rhombohedral Mo3Nb2 in R-3m by PBEsol (remark: without LO-TO splitting) => highest-frequency Γ mode without LO–TO splitting 248 cm⁻¹
zinc-blende AlAs, ε = +4.5% along [001], all other strain components zero by LAK (remark: without LO-TO splitting) => highest-frequency Γ mode without LO–TO splitting 346 cm⁻¹; vs experimental value: unstrained AlAs (zinc blende, F-43m): highest zone-centre phonon 363 cm⁻¹ (Raman)
BeZnSeTe in P3m1 by PBEsol (remark: without LO-TO splitting) => highest-frequency Γ mode without LO–TO splitting 513 cm⁻¹
cubic double perovskite WMgBa2O6 by PBEsol (remark: without LO-TO splitting) => highest-frequency Γ mode without LO–TO splitting 807 cm⁻¹; vs experimental value: highest zone-centre phonon 807 cm⁻¹ (300 K, Raman spectroscopy)
B2 RuHf in Pm-3m by PBEsol (remark: without LO-TO splitting) => highest-frequency Γ mode without LO–TO splitting 172 cm⁻¹
hexagonal VW2N3 in P-6m2 by PBEsol (remark: without LO-TO splitting) => highest-frequency Γ mode without LO–TO splitting 573 cm⁻¹
HgTe in F-43m by PBEsol (remark: without LO-TO splitting) => highest-frequency Γ mode without LO–TO splitting 110 cm⁻¹; vs experimental value: HgTe (zinc blende, F-43m): highest zone-centre phonon 116 cm⁻¹ (film, 1.5 K, resonant Raman scattering)
SrB6 in Pm-3m by PET-OMAD-S (machine-learned potential) (remark: without LO-TO splitting) => highest-frequency Γ mode without LO–TO splitting 1185 cm⁻¹
β-Sn in I41/amd, under biaxial strain of +3% in the (001) plane by r²SCAN (remark: without LO-TO splitting) => highest-frequency Γ mode without LO–TO splitting 104 cm⁻¹; vs experimental value: unstrained Sn (beta-Sn, body-centred tetragonal, I41/amd): highest zone-centre phonon 125.1 cm⁻¹ (300 K, Raman scattering)
rhombohedral ZnGeN2 in R-3m by PBEsol (remark: without LO-TO splitting) => highest-frequency Γ mode without LO–TO splitting 629 cm⁻¹; vs experimental value: ZnGeN2 (Pna21): highest zone-centre phonon 785.9 cm⁻¹ (single crystal, polarized micro-Raman)
hexagonal CuLi2P in P63/mmc by PBEsol (remark: without LO-TO splitting) => highest-frequency Γ mode without LO–TO splitting 453 cm⁻¹
B3 ZnO, ε_biax = +2.4% in the (001) plane, all other strains zero by Tersoff (force field) (remark: without LO-TO splitting) => highest-frequency Γ mode without LO–TO splitting 651 cm⁻¹; vs experimental value: unstrained ZnO (P63mc): highest zone-centre phonon 551.7 cm⁻¹ (single crystal, 10 K, inelastic neutron scattering)